Computed values

According to RPBE, La2TiRuO6 [P4/mmm] has a calculated band gap of 0.00 eV.

At the r²SCAN level, orthorhombic CaLaAuSi₃ (calcium lanthanum gold silicide) [Amm2] (-2.25% biaxial strain in the (001) plane, other dimensions held) shows a calculated band gap of 0.00 eV.

At the HSE06@PBE level, trigonal Hf₂ZrO₆ (hafnium zirconium oxide) [P3̄m1] (at 10 GPa) shows a calculated band gap of 5.68 eV.

According to PBE, ilmenite cadmium titanate has a calculated band gap of 2.92 eV. When CdTiO3 (R-3) is measured, the band gap is 4.03 eV (film, 174.85 nm, UV-Vis transmission).

According to HSE03, a sheet of ZrSnS2Se2 has a calculated band gap of 0.17 eV.

According to PBEsol, an isolated sheet of VTaAs₂Br₂ (+0.5% biaxial strain in its plane) has a calculated band gap of 0.00 eV.

According to PBE+D4, rhombohedral InAlO₃ (indium aluminum oxide) [R32] (R32 order with 75% unlike pairs) has a calculated band gap of 2.33 eV.

According to PBEsol, A-type lanthanum oxide (+0.75% biaxial strain in the (0001) plane) has a calculated band gap of 3.70 eV. In experiments on unstrained La2O3 (P-3m1), the band gap is 5.5 eV (optical edge).

At the HSE06@PBE level, Bi2O3 [Fd-3m] (-0.5% biaxial strain in the (111) plane) shows a calculated band gap of 3.84 eV. Experimentally, unstrained Bi2O3 (α) has a band gap of 2.85 eV (indirect).

At the HSE06@PBE level, rhombohedral AlBN₂ [R3m] shows a calculated band gap of 4.47 eV.

At the PBE level, cubic Ti₃Sb (titanium antimonide) [Pm3̄n] (-1.6% uniaxial strain along [001]) shows a calculated band gap of 0.00 eV. In experiments on unstrained Ti3Sb (A15, Pm-3n), the band gap is 0 eV (a metal, no gap).

At the PBEsol level, Na6AsPS4Se4 [P1] (-1% biaxial strain in the (001) plane) shows a calculated band gap of 0.95 eV.